DFT results

When the Mg₄ZnO₅(100) surface [C2/m] (4.3 Å thick layer) is calculated with MACE-MPA-0 (machine-learned potential), the surface energy is 2.7 J/m².
We ran rev-vdW-DF2 on BN [P-6m2] and found that its volume is 9 Å³ per atom. In the lab, BN (F-43m) shows a volume of 5.91 Å³/atom (diffraction).
When a Br substitutional on S (Br_S) in Cd₄Se₃S [P4̄3m] (on 1 of 4 sublattice sites) is calculated with LDA (remark: doubtful: it includes the strain energy of another functional's geometry), the substitution energy is 0.6 eV.
When a (110) film of Li2GaPTe (about 10 Å thick (on the ordered crystal's own axes), with Na for the outermost Li) is calculated with revPBE, the work function is 2.4 eV.
We ran PET-OMat-S (machine-learned potential) on the (10-10) surface of C14 HfAl2 [P63/mmc] (9.0 Å film) and found that its surface energy is 1.6 J/m².
When the (11-20) surface of wurtzite GaP [P63mc] (5.7 Å film) is calculated with LDA, the surface energy is 0.9 J/m². In the lab, GaP (F-43m) shows a surface energy of 0.94 J/m² ((110) face, fracture energy, fracture experiments).
We ran PBE on a Sn substitutional on Cd (Sn_Cd) (site 2 of 3) in CdZnO₂ [P3m1] (on 1 of 12 sublattice sites) and found that its lattice constant a is 3.438 Å, its lattice constant c is 17.08 Å, its mean distance from the doped site to its 4 nearest neighbours is 2.102 Å and its change in volume per atom is 0.455 %.
We ran PBE on the 4H-Ge(0001) surface (20.0 Å thick hydrogen-passivated film) and found that its distance between the film's outermost nuclei other than H is 17.37 Å and its shortest distance between two atoms other than H is 2.479 Å.
When a La substitutional on Ca (La_Ca) in C15 CaAl₂ (6.25% La doping) is calculated with PBE+D4, the density of states within about 0.4 eV of the Fermi level is 0.527 states/eV per atom.
We ran r2SCAN on the diamond cubic Si(001) surface (10.9 Å thick hydrogen-passivated film) and found that its calculated band gap is 1.4 eV. When bulk Si (diamond cubic, Fd-3m) is measured, the band gap is 1.1 eV.
When the (112̄0) facet of nickeline (NiAs) [P6₃/mmc] (5.4 Å thick layer) is calculated with LDA (remark: doubtful: it includes the strain energy of another functional's geometry), the surface energy is 1.5 J/m².
We ran PBE+D3(BJ) on ZrSn3S8 [C2/m] and found that its lattice constant a is 23.88 Å, its lattice constant b is 3.654 Å and its lattice constant c is 6.370 Å.